- ceria (CeO2): HSE03 calculated lowest direct bandgap 3.547 eV [observed: smallest direct gap 3.37 eV (fluorite, powder, diffuse reflectance)]
- VMoN2 in P4/mmm, on the lattice of TiMoN2: PBEsol total magnetic moment per atom 0.10 μ_B/atom
- HfTiZr2O8 in I-42m, +1.5% biaxial strain in the (110) plane: PBEsol calculated E_gap 3.37 eV
- HfTiSi2 in P21/m: SCAN N(E) within ~0.2 eV of E_F 0.259 states/eV per atom
- Sb in Pm-3m, at 1 GPa: LAK N(E) within ~0.2 eV of E_F 0.469 states/eV per atom, mean carrier speed at the Fermi energy 16.00 10⁵ m/s
- LaPd2Ge2 in I4/mmm, under 6 GPa pressure: PBE (remark: without LO-TO splitting) ω_max(Γ) 244 cm^-1
- In3Ga2Al3N8 in P3m1: PBE mean atomic volume 12.9 A^3/atom
- BiSbSe3, sheet: PBEsol (remark: without LO-TO splitting) ω_max(Γ) 201 cm^-1
- Zr3TiO8 in C222, -2.25% biaxial strain in (100), no Poisson relaxation: PBEsol average nearest-neighbor distance 1.978 Å, shortest Ti–X distance (X in the first shell) 1.928 Å, longest Ti–X distance (X = first-shell neighbor) 1.994 Å
- Al3P2As in Imm2, -0.75% [001] uniaxial strain: PBEsol (remark: without LO-TO splitting) ω_max(Γ) 433 cm^-1
- IrPtSi2 in P21/m, biaxial ε_∥ = -3.6%, (001) plane: PBE unit cell dimension a 5.276 Å, lattice parameter b 3.451 Å, cell parameter along the c axis 6.294 Å, D_calc 12.85 g/cm3, average nearest-neighbor distance 2.409 Å, shortest Si–X distance (X in the first shell) 2.394 Å
- Sb2FeGaO6 in R3: PBEsol total magnetic moment per atom 0.50 μ_B/atom
- Mg2Zn2Si4P3N5 in P1, -2% [100] uniaxial strain: PBE longest P–X distance (X = first-shell neighbor) 2.424 Å, strain averaged over the two transverse directions 0.591 %
- Co2Ni2CuPd in P3m1, -1% [0001] uniaxial strain: MACE-MPA-0 (machine-learned potential) ΔE vs. the undeformed cell 1.117 meV per atom, uniaxial normal stress (compression negative) -2.986 GPa
- La2TiO5 in Pnma, biaxial ε_∥ = +1%, (001) plane: PBEsol calculated lowest direct bandgap 3.557 eV
- Sc2In2BN5 in Cm: PBEsol (remark: without LO-TO splitting) ω_max(Γ) 1108 cm^-1